Formula; Space group; System; measured; Method; Remark; Highest zone-center phonon [cm⁻¹]
hexagonal NiFeAs; P-62m; -; -; SevenNet-0 (machine-learned potential); without LO-TO splitting; 287
orthorhombic SnClF3; Cmcm; external pressure of 4 GPa; -; MACE-MPA-0+D3(BJ) (machine-learned potential); without LO-TO splitting; 646
Pb2GeO4; I4/mmm; -; -; PBEsol; without LO-TO splitting; 577
hexagonal AuMn3Ta2; P63/mmc; -; -; r2SCAN; without LO-TO splitting; 330
rhombohedral RuTiO3; R3c; -; -; MACE-MPA-0 (machine-learned potential); without LO-TO splitting; 537
LiH3NCl; P21; -; -; MACE-MPA-0+D3(BJ) (machine-learned potential); without LO-TO splitting; 3490
Cd2Mg4S3Se3; P3m1; -; -; PET-MAD-S 1.6+D3(BJ) (machine-learned potential); without LO-TO splitting; 385
CS2; P42/mnm; -; CS2 (Cmce): highest zone-centre phonon = 1530 cm⁻¹ (ATR infrared); PET-MAD-S 1.6+D3(BJ) (machine-learned potential); "doubtful: it relaxed to a cell whose proportions differ from the given one's by over 8%; without LO-TO splitting"; 1536